r2SCAN+D3(BJ) gives InAlS3 [Cmc2_1, orthorhombic] a volume of 22.2 Å³ per atom.
PET-MAD-S 1.6 (machine-learned potential) gives V6W5Mo [Immm, orthorhombic] a volume of 14.6 Å³ per atom.
r2SCAN+D3(BJ)-ATM gives AlB2N2P [I-4m2] a volume of 9.3 Å³ per atom.
r2SCAN+D3(BJ) gives Ti2PdN [R-3m, rhombohedral] a volume of 12.5 Å³ per atom.
DFT (PBEsol) gives Sc6Ir3RhSn2 [I4mm, tetragonal] a volume of 18.2 Å³ per atom.
rev-vdW-DF2 gives Pt3TeS5 [Cm, monoclinic] a volume of 19.7 Å³ per atom.
Experimentally, TiS (P63/mmc) has a volume of 15.18 Å³/atom (diffraction). MACE-MPA-0 (machine-learned potential) gives TiS (titanium monosulfide) [P6_3/mmc, hexagonal] a volume of 14.8 Å³ per atom.
AM05 gives Na3LiO4 [Cm, monoclinic] a volume of 13.3 Å³ per atom.
r2SCAN meta-GGA gives YWN3 [Cmcm, orthorhombic] a volume of 13.6 Å³ per atom.
DFT (PBEsol) predicts that LaRhNiGa2 [P4/nmm, tetragonal] has a volume of 17.5 Å³ per atom.
DFT (PBEsol) predicts that CoNi [P-3m1, trigonal] has a volume of 10.4 Å³ per atom.
r2SCAN+D3(BJ) predicts that HfTiSe4 [P2/m, monoclinic] has a volume of 23.5 Å³ per atom.